DFT results

Formula	Space group	System	Functional	Remark	Calculated lowest direct bandgap [eV]	measured
trigonal GeBi4Te7	P-3m1, #164	+3% biaxial strain in the (0001) plane	LDA (VWN)	-	0.223	unstrained GeBi4Te7 (P-3m1): band gap 0.22 eV (0 K, intrinsic conductivity against temperature)
orthorhombic K2CuAs	Cmcm, #63	at 3 GPa	PBEsol0	-	2.674	-
alumotantite (aluminum tantalate)	-	-	PBE	-	3.345	-
2H-tungsten diselenide	-	+1.5% biaxial strain in the (0001) plane	r²SCAN	-	1.500	unstrained WSe2 (P63/mmc): smallest direct gap 1.62 eV (spectroscopic ellipsometry)
AlBAs2	-	nanosheet	LDA	-	1.518	-
baddeleyite-type TiO2	P21/c	-	revPBE	-	2.367	TiO2 (anatase, I41/amd): smallest direct gap 3.5 eV
3R-MoSSe	-	-3% biaxial strain in the (0001) plane, other dimensions held	GW (G₀W₀@PBE)	-	2.161	-
trigonal Zn3HgSeSTe2	P3m1, #156	-	PBE0	-	0.883	-
Pb2ZrTiO6	P4mm	-	GW (G₀W₀@PBE)	-	3.570	-
BN	P-6m2	-0.8% biaxial strain in the (0001) plane	r²SCAN+rVV10	-	5.138	BN (hexagonal (h-BN), P63/mmc): smallest direct gap 6.4 eV (film, 300 K, photocurrent spectroscopy)
trigonal Mg3Zn3S5Se	P3m1, #156	-1.5% uniaxial strain along [11-20]	HSE06@PBE	-	2.818	-
orthorhombic Ba2SrTi3O9	Cmmm, #65	at 16 GPa	PBEsol	-	1.992	-
SnO2	C2	-	LDA	-	2.367	SnO2 (P42/mnm): band gap 3.6 eV (bulk)
orthorhombic barium indate	-	+1% uniaxial strain along [001]	PBE	-	0.956	Ba2In2O5 (Ima2): optical gap 2.94 eV (at an unstated temperature, by diffuse reflectance spectroscopy, on a polycrystal)
cubic CdZnGa4O8	F-43m, #216	-	LDA	-	1.992	-
tetragonal LaH2F	P4/mmm, #123	-	optB88-vdW	-	2.249	-
trigonal mercury(II) oxide	P3_221, #154	+1.5% uniaxial strain along [1-100]	PBE+D3(BJ)	doubtful	1.314	-
monoclinic Y2ScInN4	Cm, #8	+2% biaxial strain in the (001) plane	r²SCAN	-	1.700	-
ferroelectric cesium dihydrogen phosphate	-	-2.4% biaxial strain in the (001) plane, other dimensions held	r²SCAN	-	6.308	-
monoclinic MgCdZn2O4	Pm, #6	-	RPBE	-	0.934	-
BaPdF4	I4/mcm	-	RPBE	-	1.262	-
trigonal Ge2As2Te5	P-3m1, #164	+1% biaxial strain in the (0001) plane	HSE06@PBE	doubtful: the step to a band edge, which was taken from another method's bands, may not hold here	0.570	-
rhombohedral LaBiAl2O6	R32, #155	-	AM05	-	2.658	-
rhombohedral sodium niobate	R3c, #161	-1.5% uniaxial strain along [0001]	PBE	-	2.809	unstrained NaNbO3 (Pbcm): smallest direct gap 4.45 eV (295 K, spectroscopic ellipsometry)